| Crystal | Symmetry | System | Functional | Remark | Result | measured |
|---|---|---|---|---|---|---|
| monoclinic TiVSi4 | P2/c | - | r²SCAN | - | unit-cell edge length a 5.842 angstrom; unit-cell parameter b 4.664 angstrom; unit cell dimension c 5.824 angstrom; crystallographic density Dx 4.422 g/cm^3; average nearest-neighbor distance ⟨dNN⟩ 2.476 angstrom; lattice parameter β (conventional cell) 92.27 ° | - |
| orthorhombic SrNbO3 | Imma | - | PBE | - | D(E) averaged from about 0.2 eV below to about 0.2 eV above EF 0.258 states/eV per atom | - |
| orthorhombic ordered In0.5Ga0.25Al0.25P | Pmm2 | - | r²SCAN0 | - | theoretical band gap 2.9 eV | In0.5Ga0.25Al0.25P (alloy, F-43m): band gap = 2.25 eV (disordered alloy, at direct-indirect crossover composition) |
| Na5Ni9O16 | P2/m | - | r²SCAN | - | magnetization M 0.2 μB/atom | - |
| monoclinic GeBiSbTe4 | C2/m | +2% biaxial strain in the (001) plane | PBE | - | volume per atom 32 A^3/atom | - |
| tetragonal InBP2 | P-4m2 | - | r²SCAN | - | C33 210.7 GPa; C44 73.24 GPa | - |
| hexagonal AlP | P63mc | at 10 GPa | LDA | - | ε(0) 10 | AlP (F-43m) at ambient pressure: static permittivity = 9.8 (compilation) |
| SnPtSe4 | - | ultrathin sheet, +0.5% biaxial strain in its plane | PET-OMAD-S (machine-learned potential) | - | lowest ω_opt(Γ) (< 0 if imaginary) 72.66 cm-1 | - |
| tetragonal Co2NiMn | I4/mmm | - | PBE | - | volume per atom 11 A^3/atom | - |
| orthorhombic TaVWN3 | Amm2 | at 6 GPa | r²SCAN | - | D(E) averaged from about 0.2 eV below to about 0.2 eV above EF 0.404 states/eV per atom | - |
| alpha-Cs3Sb2Cl9 | P-3m1 | - | PET-OMat-S (machine-learned potential) | - | formation energy per atom -1.6 eV/atom | - |
| orthorhombic CsCrSiO4 | Pnma | - | PBE+U | - | largest local spin magnetic moment μ_spin 2.860 μ_B | - |
| orthorhombic ordered Al0.5Ga0.5BN2 | Amm2 | +2% uniaxial strain along [001], other dimensions held | PBEsol | - | average nearest-neighbor distance ⟨dNN⟩ 1.703 angstrom; shortest Al nearest-neighbour distance 1.867 angstrom; d_max from Al to its first coordination shell 1.868 angstrom | - |
| tetragonal ordered In0.5Al0.5P | P-4m2 | - | MACE-MPA-0+D3(BJ) (machine-learned potential) | - | C44 52.82 GPa | - |
| monoclinic ordered Si0.5Ge0.5 | Cm | +3.6% biaxial strain in the (001) plane, other dimensions held | SevenNet-0 (machine-learned potential) | - | total energy per atom referenced to zero strain 26.21 meV/atom; average in-plane stress (σxx + σyy)/2 (tensile > 0) 4.911 GPa | - |
| rhombohedral In2CTe | R-3m | at 1 GPa | PBE | - | volumetric strain -1.376 % | - |
| Sr2PbGeO6 | Fm-3m | on the lattice of Sr2PbSnO6 | r²SCAN | - | average nearest-neighbor distance ⟨dNN⟩ 2.170 angstrom; mean Ge-site bond distance (CN = 6) 1.947 angstrom | - |
| hexagonal KSr2AsCl2 | P-6m2 | - | PBEsol | - | unit-cell edge length a 4.321 angstrom; unit cell dimension c 11.45 angstrom; crystallographic density Dx 3.231 g/cm^3; average nearest-neighbor distance ⟨dNN⟩ 3.101 angstrom | - |
| orthorhombic GeTiO4 | Cmmm | - | PBEsol+U | - | volume per atom 10 A^3/atom | - |
| orthorhombic WRuIr2O8 | Pmmm | - | LAK | doubtful: it includes the strain energy of another functional's geometry | formation energy per atom -1.4 eV/atom | - |
| cubic perovskite KNiF3 | - | -3% biaxial strain in the (001) plane | r²SCAN | - | max. Γ phonon freq. (computed cell) 591.3 cm-1; largest local spin magnetic moment μ_spin 1.658 μ_B; total energy per atom referenced to zero strain 15.46 meV/atom; average in-plane stress (σxx + σyy)/2 (tensile > 0) -6.919 GPa | unstrained KNiF3 (perovskite, Pm-3m): ordered moment = 2.2 μB (for Ni) |
| rhombohedral Pb4PtO6 | R-3c | - | PBE | - | volume per atom 17 A^3/atom | - |
| cubic ordered Sc0.25In0.75N | Pm-3m | -4.5% biaxial strain in the (001) plane | PBEsol | - | lowest ω_opt(Γ) (< 0 if imaginary) -123.9 cm-1 | - |
| rhombohedral ordered Sn0.5Ge0.125Si0.375 | R3m | - | r²SCAN | doubtful: it includes the strain energy of another functional's geometry | formation energy per atom 0.2 eV/atom | - |
| orthorhombic ordered Zr1.5Ti0.5N | Imma | Imm2 order | WC | doubtful: it includes the strain energy of another functional's geometry | energy relative to the Amm2 ordering 6.728 meV/atom | - |
| rhombohedral AgAl | R-3m | - | SevenNet-0 (machine-learned potential) | - | C44 22.14 GPa; Hill-averaged Poisson ratio 0.417; longitudinal wave velocity of the polycrystalline aggregate 4.223 km/s; transverse wave speed cT in a polycrystalline solid 1.590 km/s; Debye temperature (elastic) 209.1 K | - |
| hexagonal HfNi6Ge4Si2 | P6/mmm | - | PBE | - | magnetization M 0.0 μB/atom | - |
| tetragonal Ruddlesden-Popper Sr3Hf2O7 | - | +1.6% biaxial strain in the (001) plane | r²SCAN | doubtful | total energy per atom referenced to zero strain 7.309 meV/atom | - |
| 1T-PtSe2 | - | -2% biaxial strain in the (0001) plane | PBE+D3(BJ) | - | out-of-plane strain ε⊥ for the (0001) orientation 3.016 % | - |
| monoclinic Fe3Co2NbO8 | C2 | - | PBE+U | - | unit-cell edge length a 10.69 angstrom; unit-cell parameter b 6.050 angstrom; unit cell dimension c 6.148 angstrom; lattice parameter β (conventional cell) 124.8 ° | - |
| monoclinic ordered TiVSi1.5Ge0.5 | Pm | +1.2% uniaxial strain along [100] | PBE | - | volume per atom 14 A^3/atom | - |
| Mo3ReS5Se3 | Pm | +0.75% biaxial strain in the (001) plane | PBE+D3(BJ) | - | volume per atom 18 A^3/atom | - |